crystal & space group & case & measured & theory & result \\
\hline
LiIrIn2 & Fm-3m & - & volume = 16.88 Å³/atom (diffraction) & vdW-DF-cx & volume 17.2 Å³ per atom \\
TaSi & Cmmm & - & - & MACE-MPA-0 (machine-learned potential) & energy of formation -0.23 eV per atom \\
lanthanum ferrite & Pnma, orthorhombic & under biaxial strain of +0.75% in the (010) plane & unstrained LaFeO3 (Pnma): volume = 12.10 Å³/atom (50 K, diffraction) & DFT (PBEsol) & volume 11.3 Å³ per atom \\
Al3B2As3Bi2 & R3m, rhombohedral & at p = 4 GPa & - & DFT (PBE) & lattice constant a 3.901 Å; lattice constant c 49.10 Å; density 5.737 g/cm³; mean distance to the nearest neighbour 2.341 Å; mean distance from the Bi site to its 4 nearest neighbours 2.507 Å \\
HfWO5 & Pm, monoclinic & +3.6% [010]/[001] shear strain & - & HSE06@PBE & calculated smallest direct gap 3.499 eV \\
Nb2CN & P3m1 & +1.5% biaxial strain in the (0001) plane & - & DFT (PBEsol) & density of states within about 0.2 eV of the Fermi level 0.637 states/eV per atom; mean in-plane stress, positive in tension 0.636 GPa \\
hexagonal zinc telluride & P6_3mc, hexagonal & under biaxial strain of +1% in the (0001) plane & - & DFT (PBE) & lowest optical phonon at the zone centre (negative if imaginary) 39.30 cm⁻¹ \\
tungsten diselenide & - & free-standing 2D crystal & - & vdW-DF2 & lowest optical phonon at the zone centre (negative if imaginary) 150.7 cm⁻¹ \\
ZrSnP2I2 & Pm, monoclinic & - & - & rev-vdW-DF2 & calculated band gap 0.00 eV \\
Lu2TaNbO8 & Immm & - & - & DFT (PBEsol) & volume 12.7 Å³ per atom \\
copper & Fm-3m, cubic & - & volume = 11.79 Å³/atom (293 K, diffraction) & r2SCAN meta-GGA & volume 11.6 Å³ per atom \\
alpha-Mg3Bi2 & P-3m1 & - & a = 4.68, c = 7.42 Å (D5_2 type), density = 5.945 g/cm³ (298 K) & DFT (PBEsol) & lattice constant a 4.656 Å; lattice constant c 7.328 Å; density 5.925 g/cm³; mean distance to the nearest neighbour 2.955 Å \\